Simulation summary

| formula | symmetry | system | experiment | functional | theoretical E_gap [eV] |
|---|---|---|---|---|---|
| MgCr2O10P2 | Fddd | - | - | HSE06 | 0.8 |
| Nb2CuTl3Se12 | P2_1/c | on the r2SCAN+rVV10 structure | - | G₀W₀@r2SCAN, plus r2SCAN's shift by spin-orbit coupling | 1.7 |
| NaCuSe | P4/nmm | - | - | GW (G₀W₀@r2SCAN) | 1.4 |
| SrRuAsO6 | P-31m | randomly mixed alloy | - | HSE06 | 2.4 |
| LaO3 | Cmcm | - | - | HSE06 | 1.9 |
| ZnCu2GeTeS3 | Cm | - | - | GW (G₀W₀@r2SCAN) | 1.1 |
| Ba2ZnV2O8 | P21/c | on the r2SCAN structure | - | evGW0 | 6.3 |
| Am6ScO12 | R-3 | - | - | HSE06 | 0.5 |
| SnZnCu2Te2Se2 | C2 | - | - | GW (G₀W₀@HSE06) | 0.8 |
| monoclinic lanthanum dititanate | - | on the r2SCAN structure | band gap = 3.8 eV (monoclinic perovskite) | G₀W₀@PBE | 4.6 |
| NbCuO3 | C2/m | - | band gap = 2.0 eV | GW (G₀W₀@r2SCAN) | 2.3 |
| SnHgCuAgTe4 | I-4 | - | - | GW (G₀W₀@HSE06) | 0.4 |
| CuInTe2 | I-42d | - | band gap = 0.95 eV (chalcopyrite, 298 K) | MS2 | 0.3 |
| IrSrF6 | R-3 | - | - | GW (G₀W₀@r2SCAN) | 3.1 |
| TcGaSr2O6 | Fm-3m | - | - | HSE06 | 0.7 |
| NiZr2S4 | Cm | - | - | GW (G₀W₀@HSE06) | 0.6 |